[Meep, on r2SCAN+U+rVV10 with the gap of HSE06] Ba2FeO3Br in P4/nmm, tetragonal: polarization extinction ratio (PER) of the wire grid at 248 nm = 13.6 dB, wire-grid transmission for the passed polarisation at 248 nm = 62 %
[a calculation of effective masses (r2SCAN on HSE06's structure, without spin-orbit coupling)] Al(NO3)3·6H2O in C2/c, monoclinic: DOS effective mass of electrons mde = 7.89 m_0, hole density-of-states effective mass = 26.14 m_0, minimum energy separation to the next conduction band for states near the CBM = 0.00 eV, m*e along the lightest axis = 8.65 m_0, heaviest principal electron mass = 20.33 m_0, energy of the lowest opposite-spin conduction state above the conduction band minimum = 0.00 eV
[r²SCAN] Sr2LuBiO6 in P21/c, monoclinic: formation enthalpy = -2.67 eV per atom
[HSE06 with spin-orbit coupling] Co3AuSb12 in R-3: HSE06+SOC band gap = 0.00 eV, E_inv (HSE06, negative for inverted bands) = -0.02 eV
[r2SCAN+rVV10] Nd5Mg2 in C2/c: shear modulus of elasticity = 16 GPa, Young's modulus E = 41 GPa
[evGW0 from r2SCAN] CaAlSiO4F in C2/c, monoclinic: Eg^dir (evGW₀) = 9.24 eV
[HSE] MgAlO(BO3) in Ccc2, orthorhombic: a-axis lattice thermal conductivity at 300 K (BTE, HSE06) = 1.73 W/(m K), lattice thermal conductivity κb at 300 K from HSE06 BTE calculations = 1.64 W/(m K), HSE06 lattice thermal conductivity κ_lat in the c direction at 300 K from the phonon Boltzmann equation = 1.76 W/(m K), Λ50 at 300 K (phonon BTE, HSE06) = 2.0 nm, orientation-averaged phonon thermal conductivity at 300 K excluding phonon-isotope scattering (BTE with the HSE06 hybrid functional) = 1.73 W/(m K), Γ_4ph/Γ_total of heat-carrying modes (300 K, BTE, HSE06) = 21.7 %
[Meep, on r2SCAN] Mg2Pd3Sb in P-3m1, trigonal: polarization extinction ratio (PER) of the wire grid at 365 nm = 21.3 dB, wire-grid transmission for the passed polarisation at 365 nm = 64 %
[r²SCAN] Na3GaS3 in P21/c, monoclinic: calculated band gap = 3.53 eV
[HSE] CuHg2BS4 in I-4, tetragonal: formation enthalpy = -0.33 eV per atom
[HSE] GeCl in R-3m, rhombohedral: calculated Eg (direct) = 1.09 eV, bandgap calculated with spin–orbit coupling (SOC) = 0.99 eV
[fully quasi-harmonic phonons in HSE06 (with r2SCAN's k-mesh correction)] Y4Ni3Zn in Pmm2: full-QHA orientation-averaged linear expansion coefficient αL at 300 K with the HSE06 hybrid functional = 13.5 ppm/K
[r²SCAN] HfNb2C3 in P-3m1, trigonal: average volume per atom = 11.6 Å³/atom
[r²SCAN] Ta2WOs in Fm-3m: shear modulus of elasticity = 145 GPa, Young's modulus E = 373 GPa
[r²SCAN] Ta4GeB in P4/mcc, tetragonal: formation enthalpy = -0.52 eV per atom
[r²SCAN] Zr4N(111) surface in P2/m, monoclinic: surface energy σ = 2.01 J m-2
[r²SCAN] Fe10Al6B(11-20) surface in P-31m, trigonal: surface energy σ = 1.98 J m-2
[Boltzmann equation in r2SCAN, with Ta's mass set to 92.9] BaTa8O14 in Pbam, orthorhombic, temperature: 300, mass of: Ta, mass: 92.9: κl,avg (300 K, BTE, r2SCAN, mass of one element modified) = 9.21 W/(m K), r2SCAN Boltzmann-transport lattice thermal conductivity κl along the best-conducting direction at 300 K after mass substitution on one element = 11.18 W/(m K), r2SCAN BTE phonon thermal conductivity κph in the direction of poorest heat conduction at 300 K, with one element assigned a different mass = 7.58 W/(m K), ratio of κph along the most conductive direction to that along the least conductive at 300 K with one element assigned a different mass (Boltzmann transport, r²SCAN meta-GGA) = 1.47, mean phonon thermal conductivity of the isotopically pure crystal at 300 K from the Boltzmann transport equation in r2SCAN, with the mass of one element altered = 9.31 W/(m K), r²SCAN BTE mode-averaged phonon linewidth normalized by frequency at 300 K with mass substitution on one element = 0.95 %
[r²SCAN] Zr4TlC3 in R-3m, (01-18) surface: WF = 3.60 eV
[HSE06+D3] CsPbBr3 in Pnma: calculated band gap = 3.69 eV
[HSE] Cu2ZnIn2S5 in Cm: calculated Eg (direct) = 1.17 eV
[r²SCAN] lanthanum hexaboride in Pm-3m, cubic: crystal density = 4.73 g/cm³, formation energy with respect to competing phases = -183 meV atom⁻¹, cohesive energy = 6.48 eV per atom, electronic density of states at the Fermi level N(EF) = 0.11 per eV per atom [experiment: density = 4.72 g/cm³ (cubic, CsCl type), cohesive energy = 6.249 eV per atom (atomisation enthalpy at 298 K, laser-induced fluorescence)]
[HSE] Cu2GaAlTe4 in I-4, tetragonal: calculated band gap = 1.57 eV [experiment: Cu2GaAlTe4 (alloy, I-42d): band gap = 1.42 eV (nanostructure)]
[r2SCAN+rVV10] Li2SrBr4 in C2/m, monoclinic: total magnetic moment per atom = 0.00 Bohr magnetons per atom
[r2SCAN, harmonic] Nb3Al2C in P4132, cubic: softest optical mode frequency at the Γ point (r2SCAN, negative for an unstable mode) = 143 cm^-1, max. phonon frequency at q = 0 (r2SCAN, without NAC) = 665 cm^-1, ω_min at cell-doubling q-points (r2SCAN, negative if imaginary) = 99 cm^-1, max. imag. phonon freq. (r2SCAN, listed as negative, 0 if none) = 0 cm^-1, max. phonon freq. (r2SCAN) = 670 cm^-1, phonon DOS centroid (r2SCAN) = 289 cm^-1
[r²SCAN] LaHo3S6 in P21/m (remark: 4f moments left out): total magnetic moment per atom = 0.00 Bohr magnetons per atom
[r²SCAN] MgZnPtO4(112) surface in P4122, tetragonal: surface energy σ = 1.93 J m-2
[r²SCAN] Al4C2SeS(112) surface in I-4, tetragonal: surface energy σ = 1.44 J m-2
[r²SCAN] Ba10Sb4O3 in I4/mmm, tetragonal: bulk modulus B = 40 GPa
[r2SCAN, with a whole hole] ZrSBr in Pmmn, orthorhombic: absorption cross-section at the first S K-edge peak with a full core hole = 0.129 Mb, position of the first S K-edge XANES peak (full core hole) = 2473.0 eV, first-inflection energy of the sulfur K absorption edge with a full 1s core hole = 2470.2 eV, energy of the strongest S K-edge peak (full core hole) = 2478.4 eV
[r²SCAN] Na3CuO2 in Ibam, orthorhombic, temperature: 300: κL,c(300 K) from DFT (r2SCAN) + phonon BTE = 3.71 W/(m K)
[Boltzmann equation in the hybrid HSE06+D3] Sn2Te3 in Pnma, orthorhombic, temperature: 300 (remark: relaxed again to an a axis 10% shorter than its try's): mean relative phonon linewidth at 300 K (BTE, HSE06) = 3.16 %, coherence fraction κC/κL at 300 K (HSE06, BTE) = 17.56 %